formula & symmetry & case & theory & remark & result & observed \\
\hline
SrBiNiTaO$_{6}$ & No. 7 & - & hybrid DFT (HSE06) & - & theoretical smallest valence-to-conduction band separation at the same k-point 4.41 eV; theoretical density 8.22 g/cm3 & - \\
Na$_{8}$Au$_{2}$Te$_{5}$Cl$_{30}$ & No. 2 & - & r2SCAN+rVV10 & - & theoretical density 3.18 g/cm3; crystal binding energy relative to isolated atoms 2.73 eV/atom & - \\
Ra$_{2}$ZnTeO$_{6}$ & No. 225 & - & HSEsol & - & theoretical smallest valence-to-conduction band separation at the same k-point 2.55 eV; theoretical density 8.99 g/cm3 & - \\
SrLaInSeS$_{3}$ & No. 26 & - & r2SCAN+rVV10 & - & B$_{0}$ 64 GPa & - \\
PtGeS & No. 198 & - & r2SCAN+rVV10 & - & theoretical density 9.79 g/cm3; energy relative to competing phases 18 meV/atom; crystal binding energy relative to isolated atoms 5.09 eV/atom & - \\
U$_{4}$Zr$_{5}$C$_{9}$ & No. 139 & - & DFT (r2SCAN) & the magnetic order is undecided & maximum on-site magnetic moment 0.44 μ_B; magnetisation μ$_{0M}$ 0.09 T; absolute spin polarisation at the Fermi level 8 %; energy advantage of parallel spin alignment over the best alternative arrangement 0.0 meV per magnetic atom & - \\
K2Sc12Ge3P2S10 & C2/m & (001) surface & DFT (r2SCAN) & - & surface energy 0.35 J m⁻² & - \\
Nb6GeTe & Pm-3 & interstitial O & DFT (r2SCAN) & in a cell of 16 atoms & binding energy for single-O insertion 2.28 eV; V(host + one O atom) − V(host) 11.5 Å³ & - \\
NaSn2As2 & R-3m & - & DFT (LDA) & - & formation enthalpy -0.25 eV/atom & - \\
Mg$_{2}$InVN$_{4}$ & No. 121 & (213)-oriented surface & r2SCAN+rVV10 & may be polar & surface energy 2.37 J m⁻² & - \\
Li$_{6}$TlSn$_{8}$Br$_{24}$ & No. 2 & - & HSEsol & - & theoretical smallest valence-to-conduction band separation at the same k-point 2.30 eV; theoretical band gap including spin-orbit coupling 2.29 eV; theoretical density 4.33 g/cm3; energy relative to competing phases 55 meV/atom & - \\
CdS2 & Pnnm & - & G0W0@r2SCAN (with r2SCAN's spin-orbit coupling added) & - & theoretical direct bandgap E$_{g}$,dir (G0W0 with SOC) 2.26 eV; theoretical difference between the direct and fundamental band gaps (G0W0+SOC) 0.35 eV & - \\
RhCuAl$_{2}$ & No. 123 & - & DFT (r2SCAN) & - & magnetization M 0.00 μB/atom & - \\
wurtzite-stannite CZSiS & - & - & hybrid DFT (HSE06) & - & mean atomic volume 18.3 Å³/atom & volume 18.26 Å³/atom (296 K, diffraction) \\
MnNb$_{3}$O$_{6}$ & No. 182 & - & DFT (r2SCAN) & - & formation enthalpy -2.49 eV/atom & - \\
Y$_{2}$CoMnO$_{6}$ & No. 14 & - & hybrid DFT (HSE06) & - & high-frequency dielectric constant ε$_{∞}$ 5.28; lowest zone-center optical phonon frequency 104 cm-1; highest zone-centre phonon wavenumber with the longitudinal-optical (LO) correction 696 cm-1 & - \\